Simulation summary

Within DFT (r2SCAN), tetragonal CuNb2Sb3 [P-4m2, #115] (+1.5% uniaxial deformation along [001], cell otherwise fixed) is found to have an electronic density of states near the Fermi level (within about 0.2 eV) of 0.570 states/eV per atom, a strain energy per atom of 3.203 meV/atom and a longitudinal stress in uniaxial tension (+) or compression (−) of 3.328 GPa.
Within BEEF-vdW, rhombohedral ordered Rb0.8K0.2H [R-3m, #166] (remark: doubtful) is found to have a hole effective mass (harmonic mean over directions) of 1.147 m0.
Within DFT (LDA), Hg3SSe2 [I-4m2] is found to have a bulk modulus B of 60 GPa.
monoclinic AuBi3O6 [P2/m, #10] was studied in DFT (r2SCAN), where its theoretical Eg (direct) equals 1.466 eV.
triclinic AgCaAlTe3 [P1, #1] was studied in hybrid DFT (HSE06), where its theoretical band gap Eg equals 1.92 eV.
Within r2SCAN+rVV10, orthorhombic CuSiSO2 [Pmc21, #26] (remark: doubtful: the k-mesh, or the interpolation on it, may be too coarse) is found to have a magnetization M of 0.08 μ_B/atom.
Within DFT-PBEsol, orthorhombic AlAsO4 [Cmcm, #63] is found to have a Debye temperature (elastic) of 613.4 K.
tetragonal ZnAl2Se4 [P-42m, #111] (-0.75% [110] uniaxial strain) was studied in HISS, where its atomic volume equals 23.6 Å^3/atom. Measurements on unstrained ZnAl2Se4 (I-4) find a volume of 23.58 Å³/atom (diffraction).
Within HSE06+D3(BJ), monoclinic AgBrCl [P2/m, #10] is found to have an electronic density of states near the Fermi level (within about 0.4 eV) of 0.519 states/eV per atom.
Within MVS, rhombohedral InAlO3 [R3m, #160] is found to have an effective mass of electrons of 0.30 m0.
CsCl-type PdIn (biaxial ε∥ = +1%, (111) plane) was studied in hybrid DFT (HSE06), where its electronic density of states near the Fermi level (within about 0.2 eV) equals 0.267 states/eV per atom, its mean carrier speed at the Fermi energy equals 12.89 10⁵ m/s, its strain energy per atom equals 2.711 meV/atom and its average in-plane stress (tensile positive) equals 2.328 GPa.
orthorhombic ordered Mo0.625W0.375 [Cmmm, #65] was studied in hybrid DFT (HSE06), where its theoretical band gap Eg equals 0.00 eV.
orthorhombic ScTaB4 [Immm, #71] was studied in SevenNet-l3i5 (machine-learned potential), where its E_f equals -0.86 eV atom⁻¹.
Within DFT (r2SCAN), Ta5Nb3Pt4 [I4mm] is found to have an electronic density of states near the Fermi level (within about 0.4 eV) of 0.740 states/eV per atom, a maximum zone-centre phonon frequency ω_max of the modelled cell of 238.5 cm⁻¹ and an alloy formation enthalpy from the P4/nmm parent compounds Nb2Pt and Ta2Pt of -14.91 meV/atom.
Within DFT (r2SCAN), K4SeSO6 [P3m1] is found to have an average high-frequency dielectric constant of 2.456, a long-wavelength refractive index n∞ averaged over polarisation directions of 1.567 and an optical anisotropy Δn (ne − no) of -0.044.
Within rVV10, Zr3S4Se2 [P3m1] is found to have a theoretical band gap Eg of 0.53 eV.